{"formula": "InN3Sc2", "sg": "C2/c", "xc": "r2SCAN meta-GGA", "mean atomic volume [Å³/atom]": 11.8}
{"formula": "Cd4HgSSe4", "sg": "R3m", "case": "(0001) plane strained biaxially by +1.6%", "xc": "PET-MAD-S 1.6 (machine-learned potential)", "mean atomic volume [Å³/atom]": 28.8}
{"formula": "AgPb2Br5", "sg": "C2/c", "xc": "DFT (PBEsol)", "mean atomic volume [Å³/atom]": 28.3, "measured": "volume 29.22 Å³/atom (diffraction)"}
{"formula": "As2Ga5N3", "sg": "R3m", "case": "(10-10) plane strained biaxially by +1%", "xc": "CHGNet 0.3.0 (machine-learned potential)", "mean atomic volume [Å³/atom]": 15.6}
{"formula": "Sn4GeSi3", "sg": "R3m", "xc": "GFN1-xTB (tight binding)", "mean atomic volume [Å³/atom]": 27.8}
{"formula": "CuMnSe2", "sg": "P-4m2", "xc": "rVV10", "mean atomic volume [Å³/atom]": 21.5}
{"formula": "Ba2SrCaS4", "sg": "P2/m", "case": "+1.5% uniaxial strain along [100]", "xc": "DFT (PBEsol)", "mean atomic volume [Å³/atom]": 28.2}
{"formula": "wurtzite indium monophosphide", "case": "under uniaxial strain of +1.5% in the [1-100] direction", "xc": "HSE06 hybrid DFT", "mean atomic volume [Å³/atom]": 25.9, "measured": "unstrained InP (F-43m): volume 25.27 Å³/atom (diffraction)"}
{"formula": "orthorhombic SiS2", "sg": "Ibam", "xc": "HSE06+D3", "mean atomic volume [Å³/atom]": 26.1, "measured": "volume 24.96 Å³/atom (diffraction)"}
{"formula": "CuHg2InSe4", "sg": "I-4", "case": "(001) plane strained biaxially by +0.5%", "xc": "SevenNet-0 (machine-learned potential)", "mean atomic volume [Å³/atom]": 28.1}
{"formula": "fct iron platinum", "case": "under uniaxial strain of +1% in the [100] direction", "xc": "DFT (PBEsol)", "mean atomic volume [Å³/atom]": 13.5, "measured": "unstrained FePt (P4/mmm): volume 13.70 Å³/atom (diffraction)"}
{"formula": "BaBrClH", "sg": "Pm", "xc": "MACE-MPA-0 (machine-learned potential)", "mean atomic volume [Å³/atom]": 28.1}
{"formula": "Hf5Mg3N3Zr", "sg": "Cm", "xc": "HISS", "mean atomic volume [Å³/atom]": 17.2}
{"formula": "cubic aluminium antimonide", "case": "at 1 GPa", "xc": "r2SCAN meta-GGA", "mean atomic volume [Å³/atom]": 29.1, "measured": "AlSb (F-43m) at ambient pressure: volume 28.86 Å³/atom (diffraction)"}
{"formula": "AsLi2Tl", "sg": "Fm-3m", "xc": "r2SCAN meta-GGA", "mean atomic volume [Å³/atom]": 18.8}
{"formula": "CaF6K2Mg", "sg": "Fm-3m", "xc": "DFT (PBEsol)", "mean atomic volume [Å³/atom]": 14.7}
{"formula": "Cd3MgO4", "sg": "Cmmm", "xc": "DFT-LDA", "mean atomic volume [Å³/atom]": 11.8}
{"formula": "AlBGaSb3", "sg": "C2221", "xc": "DFT (PBEsol)", "mean atomic volume [Å³/atom]": 24.6}
{"formula": "HfZrIn", "sg": "I4mm", "xc": "N12", "mean atomic volume [Å³/atom]": 21.8}
{"formula": "MgO6WZn2", "sg": "R3", "xc": "DFT (PBEsol)", "mean atomic volume [Å³/atom]": 10.6}
{"formula": "MoS2Se2Sn", "sg": "P-6m2", "xc": "r2SCAN+rVV10", "mean atomic volume [Å³/atom]": 21.5}
{"formula": "La2PtCuC", "sg": "P4/mmm", "xc": "SevenNet-0 (machine-learned potential)", "mean atomic volume [Å³/atom]": 22.7}
{"formula": "In4Al2P3Sb3", "sg": "P3m1", "xc": "MACE-MPA-0 (machine-learned potential)", "mean atomic volume [Å³/atom]": 29.1}
{"formula": "GaCl2I", "sg": "C2/m", "xc": "MACE-MPA-0+D3(BJ) (machine-learned potential)", "mean atomic volume [Å³/atom]": 34.3}